First-principles data

* pyrite-type Se2Zn: GLLB-SC calculated bandgap 1.43 eV
* ε-In2S3: HSE06+D3(BJ) calculated bandgap 1.58 eV [observed: In2S3 (β, I41/amd): band gap = 2.0 eV]
* rhombohedral GaInMgO4 (space group R3m): HSE06@PBE calculated bandgap 3.61 eV
* rhombohedral NbSTe (space group R3m), ultrathin sheet, 1L: optB86b-vdW calculated bandgap 0.00 eV
* orthorhombic Nb2O8TiV (space group C222): PBEsol calculated bandgap 0.00 eV
* monoclinic Al4OsRu (space group C2/m), (100) surface, 8.4 Å slab: PBEsol calculated bandgap 0.00 eV
* Ga2NP (space group Pmn21): HSE06 calculated bandgap 0.33 eV
* monoclinic Se4SnTi (space group P2_1/m): r2SCAN+rVV10 calculated bandgap 0.17 eV
* alpha-HgI2 (space group P42/nmc), sheet, 2 layers: r2SCAN+D4 calculated bandgap 1.84 eV [observed: bulk HgI2 (P42/nmc): band gap = 2.15 eV (298 K)]
* rhombohedral PbSSnTe (space group R3m): PW91 (remark: doubtful: the gap is so narrow that the bands may be crossed or inverted) calculated bandgap 0.14 eV
* SnO (space group Pmn21), sheet, 1 layer: HSE06+D3(BJ)-ATM calculated bandgap 3.41 eV [observed: SnO (P4/nmm): optical gap = 4.2 eV (nanostructure, 1 layer, electron energy-loss onset)]
* cubic MgO (space group Fm-3m): PBEsol calculated bandgap 4.15 eV [observed: band gap = 7.7 eV (approximate)]
* rhombohedral BiSbSeTe2 (space group R3m): HSEsol calculated bandgap 0.43 eV
* Bi2S2BrCl (space group Pmn21): HSE06 calculated bandgap 2.60 eV
* hexagonal BaCl2 (space group P-62m): PBE0@PBE calculated bandgap 6.61 eV
* tetragonal Br4Cs2Pd (space group P4/mmm): LDA calculated bandgap 1.31 eV